{"formula": "Ag1 Ca1 Sb1 Sr1", "sg": "F4̄3m, #216", "xc": "B3PW91", "remark": "doubtful", "calculated Eg [eV]": 0.56}
{"formula": "Au3 Ca2 Sr1", "sg": "P4/mmm, #123", "xc": "HSE06", "calculated Eg [eV]": 0.00}
{"formula": "La3 O7 Ta1", "sg": "C222₁, #20", "xc": "HSEsol", "calculated Eg [eV]": 5.23, "measured": "La3 O7 Ta1 (orthorhombic weberite, Cmcm): band gap 4.6 eV"}
{"formula": "MgHf2C", "sg": "P63/mmc", "xc": "HSE06", "calculated Eg [eV]": 0.00}
{"formula": "cubic VFeSb", "case": "+1.5% uniaxial strain parallel to [001]", "xc": "WC", "calculated Eg [eV]": 0.29}
{"formula": "Ag2 Ge1 Mg1 Se2 Te2", "sg": "C2, #5", "xc": "PBEsol", "calculated Eg [eV]": 0.15}
{"formula": "Hf2 Se8 Sn1 Zr1", "sg": "P3m1, #156", "case": "sheared by +1.2% between the [112̄0] and [0001] axes", "xc": "HLE16", "calculated Eg [eV]": 0.81}
{"formula": "C1 Ge4 Sn3", "sg": "Pm, #6", "xc": "HSE12s", "calculated Eg [eV]": 0.00}
{"formula": "Ag2 S2 Sr1", "sg": "I4₁/amd, #141", "case": "+2% uniaxial strain parallel to [110]", "xc": "LAK", "calculated Eg [eV]": 2.65}
{"formula": "Al4PAs2Sb", "sg": "I-42m", "case": "+2% uniaxial strain along [100]", "xc": "LDA", "calculated Eg [eV]": 1.02}
{"formula": "Cd1 S2 Sn1", "sg": "C2/m, #12", "case": "+2.4% biaxial (001) strain at constant perpendicular cell length", "xc": "GW (G0W0 from r2SCAN)", "calculated Eg [eV]": 0.38}
{"formula": "Ni1 Ta1", "sg": "P4/mmm, #123", "case": "in the unit cell of TaPd", "xc": "HSE06", "calculated Eg [eV]": 0.00}
{"formula": "Al1 Ga1 O3", "sg": "P2₁/m, #11", "case": "in the unit cell of ScAlO₃", "xc": "r2SCANh", "calculated Eg [eV]": 4.06, "measured": "Al1 Ga1 O3 (alloy, R-3c): band gap 6.45 eV (film, XPS energy-loss onset)"}
{"formula": "Cu1 Sn1 Y1", "sg": "P6₃mc, #186", "case": "in the unit cell of YAuSn", "xc": "SCAN+rVV10", "calculated Eg [eV]": 0.00}
{"formula": "Ni1 Pd2 Ti1", "sg": "P4/mmm, #123", "case": "at p = 9 GPa", "xc": "TM", "calculated Eg [eV]": 0.00}
{"formula": "Al1 Cu4 Sn1", "sg": "F4̄3m, #216", "xc": "SCAN", "calculated Eg [eV]": 0.00}
{"formula": "ordered Cd₀.₅Hg₀.₅S₀.₂₅Se₀.₇₅", "sg": "P3m1, #156", "xc": "r2SCAN+D3(BJ)", "calculated Eg [eV]": 0.16}
{"formula": "ordered In₀.₅Ga₀.₅As₀.₂₅Sb₀.₂₅P₀.₅", "sg": "Pm, #6", "case": "at p = 0.5 GPa", "xc": "PBEsol", "calculated Eg [eV]": 0.00}
{"formula": "Al1 As3 Ga1 In1", "sg": "P3m1, #156", "xc": "r2SCAN0", "calculated Eg [eV]": 1.92}
{"formula": "N3 Sc1 W1", "sg": "P2₁/m, #11", "xc": "HSE06", "calculated Eg [eV]": 2.07}
{"formula": "Nb1 Si4 Ti3", "sg": "Pmm2, #25", "xc": "HSE06", "calculated Eg [eV]": 0.00}
{"formula": "Cl3 In1 Tl1", "sg": "R3, #146", "case": "+1.5% biaxial (0001) strain at constant perpendicular cell length", "xc": "HSE06", "calculated Eg [eV]": 2.89}
{"formula": "Ag1 Ba2 Cd2 Cu1 S5", "sg": "Cm, #8", "xc": "HSE06", "calculated Eg [eV]": 2.05}
{"formula": "zinc metasilicate", "sg": "R3c, #161", "xc": "QSGW", "calculated Eg [eV]": 7.41}
{"formula": "GaSb3SeTe5", "sg": "Pm", "xc": "rev-vdW-DF2", "calculated Eg [eV]": 0.00}
{"formula": "Au3 Pt2", "sg": "R3̄m, #166", "case": "+2% biaxial (0001) strain at constant perpendicular cell length", "xc": "HSE06", "calculated Eg [eV]": 0.00}
{"formula": "Ag1 Bi1 Br6 Li2", "sg": "R3, #146", "case": "+3% biaxial (0001) strain at constant perpendicular cell length", "xc": "r2SCAN", "calculated Eg [eV]": 2.95}
{"formula": "lanthanum orthoarsenate", "sg": "I4₁/amd, #141", "xc": "MGGAC", "calculated Eg [eV]": 5.38}
{"formula": "Ir1 Pt1 Rh1 Ti1", "sg": "Pmmm, #47", "case": "+3% [100] uniaxial strain, lateral dimensions fixed", "xc": "HSE06", "calculated Eg [eV]": 0.00}
{"formula": "stannite CuZn₂GaSe₄", "xc": "HSE06", "calculated Eg [eV]": 1.76}
{"formula": "ordered Ti₀.₂₅Hf₀.₂₅Zr₀.₅", "sg": "Cmmm, #65", "xc": "OFR2", "calculated Eg [eV]": 0.00}
{"formula": "elemental tantalum", "sg": "Im3̄m, #229", "xc": "AM05", "calculated Eg [eV]": 0.00, "measured": "band gap 0 eV (a metal, no gap)"}